Q: What does HSE give for O substituting for S in In2S2Te (space group I41md) (1 in 12)?
A: The computed widest gap near the Fermi level is 2.345 eV and the computed gap between filled and empty levels is 2.345 eV.

Measurements on Si0.5Ge0.5 (alloy, amorphous) find an optical gap of 1.45 eV (film, hydrogenated a-Si,Ge:H, about 50 at.% Ge, glow discharge, Tauc plot).
Task: estimate the MS2 result for ordered Si₀.₅Ge₀.₅ (space group Pmma, orthorhombic).
Answer: computed widest gap near the Fermi level 0.662 eV and computed gap between filled and empty levels 0.662 eV

Q: What does DD-r2SCANH give for Br substituting for Se (site 2 of 5) in Ga7AlTe3Se5 (space group P3m1) (1 in 15) (remark: doubtful)?
A: The computed widest gap near the Fermi level is 0.701 eV and the net spin moment of the cell is 1 μB.

Task: estimate the GGA-PBEsol result for a neutral Li interstitial defect (Liᵢ) in BiO₃Sr (space group R3, rhombohedral) (30-atom host supercell).
Answer: computed widest gap near the Fermi level 1.244 eV and computed gap between filled and empty levels 0.292 eV

Task: estimate the HSE result for a neutral N vacancy (next to 3 Al and 1 Sc) in ScAlN2 (space group R3m) (32-atom cell).
Answer: computed widest gap near the Fermi level 1.175 eV and computed gap between filled and empty levels 0.000 eV

Q: What does HSE give for a neutral Zn-on-Cd antisite (next to 3 S and 1 Se) in Cd5ZnS4Se2 (space group Pmm2) (24-atom cell)?
A: The computed widest gap near the Fermi level is 1.905 eV and the computed gap between filled and empty levels is 1.905 eV.

Task: estimate the HSE result for a neutral missing Se atom (V_Se) in a sheet of BrHHfSe (36-atom host supercell).
Answer: computed widest gap near the Fermi level 1.523 eV and computed gap between filled and empty levels 1.523 eV

Task: estimate the HSE result for Ga incorporated on the Tl sublattice (Ga_Tl) in AuBr₄Tl (space group C2/m, monoclinic) (with 12.5% gallium).
Answer: computed widest gap near the Fermi level 1.468 eV and computed gap between filled and empty levels 1.468 eV

Experiment gives undoped Ca3O8V2 (R3c) an optical gap of 3.55 eV (powder, UV-vis diffuse reflectance onset).
Task: estimate the HSE result for Hf incorporated on the vanadium sublattice (Hf_V) in Ca₃O₈V₂ (space group C2/m, monoclinic) (1 out of 8).
Answer: computed widest gap near the Fermi level 3.005 eV, computed gap between filled and empty levels 2.123 eV, net spin moment of the cell 1 μB and largest spin moment on one atom 0.785 μB

Task: estimate the DD-RSH-CAM result for a neutral missing O atom (V_O) in FrInO₂ (space group I4̄2d, tetragonal) (32-atom host supercell).
Answer: computed widest gap near the Fermi level 3.604 eV and computed gap between filled and empty levels 3.604 eV

Q: What does r²SCAN give for a neutral missing N atom (V_N) (site 4 of 6) in ordered In₀.₃₇₅Ga₀.₆₂₅N (space group Cm, monoclinic) (32-atom host supercell)?
A: The computed widest gap near the Fermi level is 1.946 eV and the computed gap between filled and empty levels is 0.000 eV.

In experiments on CuS2Sb (Pnma), the optical gap is 1.5 eV (surface oxidised to antimony oxide, optical measurements).
Q: What does HSE give for a neutral missing S atom (V_S) (4-fold site) in CuS₂Sb (space group P1̄, triclinic) (32-atom host supercell)?
A: The computed widest gap near the Fermi level is 1.367 eV and the computed gap between filled and empty levels is 1.367 eV.

When LiO3Ta (R3c) is measured, the band gap is 4.64 eV (optical absorption edge).
Q: What does MN12-SX give for ferroelectric LiO₃Ta?
A: The computed widest gap near the Fermi level is 5.637 eV and the computed gap between filled and empty levels is 5.637 eV.

Q: What does r2SCAN+rVV10 give for a neutral Se-on-S antisite in In3Se2S (space group C2/m) (36-atom cell)?
A: The computed widest gap near the Fermi level is 1.438 eV and the computed gap between filled and empty levels is 1.438 eV.

Experiment gives Ga2Te5 (I4/m) a smallest direct gap of 1.36 eV (film, optical absorption corrected for scattering).
Task: estimate the r²SCAN result for Al incorporated on the Te sublattice (Al_Te) (4-fold site) in Ga₂Te₅ (space group I4/m, tetragonal) (1 out of 20).
Answer: computed widest gap near the Fermi level 0.975 eV and computed gap between filled and empty levels 0.000 eV

Q: What does vdW-DF-cx give for Sn incorporated on the As sublattice (Sn_As) in AsH₄NaO₅ (space group P2₁/m, monoclinic) (1 out of 4)?
A: The computed widest gap near the Fermi level is 3.617 eV and the computed gap between filled and empty levels is 0.154 eV.

Task: estimate the GGA-PBEsol result for BiGaMg₂O₆ (space group R3, rhombohedral).
Answer: computed widest gap near the Fermi level 2.704 eV and computed gap between filled and empty levels 1.328 eV

Task: estimate the GGA-PBEsol result for ordered Mg₀.₅Hg₀.₅Se (space group P1, triclinic).
Answer: computed widest gap near the Fermi level 0.840 eV and computed gap between filled and empty levels 0.840 eV

Task: estimate the GGA-PBEsol result for Si incorporated on the P sublattice (Si_P) (site 3 of 5) in Al₂AsIn₄P₅ (space group Cm, monoclinic) (1 out of 15).
Answer: computed widest gap near the Fermi level 0.966 eV and computed gap between filled and empty levels 0.000 eV

Q: What does DD-r2SCANH give for Be incorporated on the B sublattice (Be_B) in BK₂LiO₃ (space group C2, monoclinic) (1 out of 4) (remark: doubtful)?
A: The computed widest gap near the Fermi level is 4.928 eV.

Task: estimate the LDA result for a neutral Na-on-Al antisite defect (Na_Al) in AlCs₂F₆Na (space group Fm3̄m, cubic) (40-atom host supercell).
Answer: computed widest gap near the Fermi level 6.996 eV and computed gap between filled and empty levels 0.000 eV

Task: estimate the HSE result for Se incorporated on the Te sublattice (Se_Te) (next to 2 Pb and 4 Sn) in PbSSnTe (space group P1, triclinic) (1 out of 8) (remark: doubtful: the cells may differ in a second way, such as a distortion that only some of them made, so their differences needn't come from the stated change).
Answer: computed widest gap near the Fermi level 0.678 eV and computed gap between filled and empty levels 0.678 eV

Q: What does LC-ωPBE give for In4AlN5 (space group I-4m2)?
A: The computed widest gap near the Fermi level is 6.005 eV and the computed gap between filled and empty levels is 6.005 eV.

Q: What does LMBJ give for As substituting for S (site 1 of 7) in Mg2Zn6S7Se (space group Pm) (1 in 14) (remark: doubtful: the moment doesn't fit the electron count, so bands are partly filled on this k-mesh)?
A: The computed widest gap near the Fermi level is 2.206 eV and the computed gap between filled and empty levels is 0.000 eV.